First-principles data

Formula; Space group; Case; Method; Remark; Result; experiment
trigonal HfVS4; #164; -; GGA-PBE; -; magnetic moment per atom 0.17 Bohr magnetons per atom; -
NiSnO2Cl2; -; nanosheet, +1.5% uniaxial strain along a shortest lattice vector; LDA; doubtful; work function Φ 4.76 eV; -
PbSiO4; I41md; -; GGA-PBE; -; cell volume per atom 11.4 Å^3/atom; -
Pt2Pb7Sn; Cm; +1% biaxial strain in the (001) plane; GGA-PBEsol; -; "strain energy per atom 1.624 meV/atom; mean in-plane normal stress in the tension-positive convention 0.936 GPa"; -
rhombohedral AgCuCl2; #166; at 16 GPa; GGA-PBEsol; -; (V − V0)/V0 -15.80 %; -
tetragonal LiBSiS4; #82; -; LDA; -; hole effective mass (harmonic mean over directions) 0.596 m0; -
LaTaO4; Pmn21; -; LDA; doubtful; hole effective mass (harmonic mean over directions) 1.387 m0; -
rhombohedral ScIn2GaO6; #146; -2.4% uniaxial strain along [11-20], other dimensions held; LDA; -; tension-positive uniaxial stress -8.192 GPa; -
CeNi2Si2; I4/mmm; -; WC; -; computed band gap 0.00 eV; band gap 0 eV (a metal, no gap)
orthorhombic Ti4CN3; #47; +4.5% biaxial strain in the (001) plane; GGA-PBEsol; -; computed band gap 0.00 eV; -
VGe3; Pm-3n; -; GGA-PBEsol; -; "density of electronic states g(E) within roughly 0.2 eV on either side of the Fermi level 0.574 states/eV per atom; spin polarisation of the electronic states near the Fermi level -37.06 %; largest local magnetic moment (spin contribution) 1.357 Bohr magnetons"; -
1T-hafnium diselenide; -; -0.5% biaxial strain in the (0001) plane; LDA; -; cell volume per atom 23.0 Å^3/atom; -
TaWS2Se2; P3m1; +1.2% biaxial strain in the (0001) plane; r2SCAN+D3(BJ); -; "density of electronic states g(E) within roughly 0.2 eV on either side of the Fermi level 0.407 states/eV per atom; strain energy per atom 4.464 meV/atom; mean in-plane normal stress in the tension-positive convention 2.993 GPa"; -
ScGe2SbS5; -; nanosheet, -1% biaxial strain in its plane; GGA-PBE; doubtful; ionization potential (IP) 6.35 eV; -
Pb3GeSSe2Te; -; nanosheet, -0.75% uniaxial strain along a shortest lattice vector; GLLB-SC; -; conduction-band effective mass 0.16 m0; -
orthorhombic VCr2MoN4; #25; -; GGA-PBEsol; -; "calculated density 7.493 g/cm3; mean nearest-neighbour (NN) spacing 2.038 Å; lattice parameter along the a axis 2.723 Å; unit-cell parameter b 5.300 Å; c lattice constant 4.714 Å; average V-site bond length (6 nearest neighbors) 2.050 Å"; -
rhombohedral ordered NaCl0.8Br0.2; #166; -; GGA-PBEsol; -; cell volume per atom 22.7 Å^3/atom; -
rhombohedral TaNb3WC5; #160; -; GGA-PBEsol; -; cell volume per atom 10.8 Å^3/atom; -
trigonal ordered In0.5Al0.5N; #156; -; r2SCANh+SOC; -; computed band gap 1.89 eV; In0.5Al0.5N (alloy, wurtzite, P63mc): optical gap 2.56 eV (film, sputtered on sapphire, degenerate n-type 10^20-10^21 cm-3, Burstein-Moss shifted)
tetragonal LuBiSc2O6; #123; on the lattice of LuBiAl2O6; LDA; doubtful; hole effective mass (harmonic mean over directions) 0.781 m0; -
GeSi2N4; Cc; -1% biaxial strain in the (010) plane; GGA-PBE; -; "largest Ge–ligand distance in the first coordination shell 1.866 Å; ε⊥ (normal to the (010) plane) 0.595 %"; -
marcasite-type FeSe2; Pnnm; +1% biaxial strain in the (010) plane; SevenNet-l3i5 (machine-learned potential); without LO-TO splitting; highest Γ-point phonon frequency 307 cm^-1; -
monoclinic InSe; C2/m; -; r2SCAN+D3(BJ); -; computed band gap 0.92 eV; InSe (rhombohedral, R3m): band gap 1.32 eV (indirect)
A-type lutetia; -; +1.6% uniaxial strain along [0001]; GGA-PBE; -; cell volume per atom 12.8 Å^3/atom; unstrained Lu2O3 (I213): volume 13.94 Å³/atom (diffraction)